Simulation summary

Crystal & Space group & System & Functional & Remark & Calculated minimum direct band gap [eV] & experiment \\
\hline
monoclinic ordered In$_{0.75}$Ga$_{0.25}$Sb & Cm & - & mBJ & doubtful: the gap is so narrow that the bands may be crossed or inverted & 0.072 & - \\
AlS & - & sheet, on the lattice of AlSe & r2SCAN & - & 3.024 & - \\
cubic GeC$_{7}$ & P-43m & - & HSE06@PBE & - & 3.575 & - \\
tetragonal Li$_{6}$O$_{2}$ClBr & P4/mmm & +3.6% uniaxial strain along [001], other dimensions held & PBE & - & 4.478 & - \\
aluminium nitride & - & - & PBE0 & - & 6.463 & band gap = 6.2 eV (2H, direct) \\
rhombohedral Mg$_{2}$AlGa$_{3}$O$_{8}$ & R-3m & - & PBEsol & - & 3.482 & - \\
orthorhombic TlGaSeTe & Fmmm & +1.6% uniaxial strain along [100] & PW91 & - & 0.382 & - \\
cubic rubidium tin tribromide & Pm-3m & - & PBEsol & - & 0.229 & - \\
h-boron nitride & P6$_{3}$/mmc & at 6 GPa & GW (G0W0@LDA) & - & 4.303 & BN (hexagonal (h-BN), P63/mmc): smallest direct gap = 6.45 eV (film, doped, 300 K, photocurrent excitation spectroscopy) \\
trigonal GaAlAsSb & P3m1 & -0.5% biaxial strain in the (0001) plane & PBE0 & doubtful: the run may have ended in a false, metastable or unconverged electronic or spin state & 0.552 & - \\
Al3PAs2 & P3m1 & at 2 GPa & revPBE+D3 & - & 2.332 & - \\
trigonal ordered Mg$_{0.25}$Zn$_{0.75}$O & P3m1 & -1.6% biaxial strain in the (0001) plane & PBEsol+D3 & - & 1.293 & Mg0.25Zn0.75O (alloy, P63mc): band gap = 3.83 eV (film, optical absorption) \\
LaO$_{8}$ScTa$_{2}$ & #3 & fixed LaYTa$_{2}$O$_{8}$ cell & r2SCAN & - & 4.379 & - \\
monoclinic ordered WS$_{1.75}$Te$_{0.25}$ & Cm & -0.8% uniaxial strain along [100] & GFN1-xTB (tight binding) & - & 1.850 & - \\
rhombohedral BaAl$_{2}$HfO$_{6}$ & R32 & - & HSE06 & - & 4.611 & - \\
rhombohedral Mg$_{2}$SnGeO$_{6}$ & R3 & +2% biaxial strain in the (11-20) plane, other dimensions held & HSE06@PBE & - & 3.498 & - \\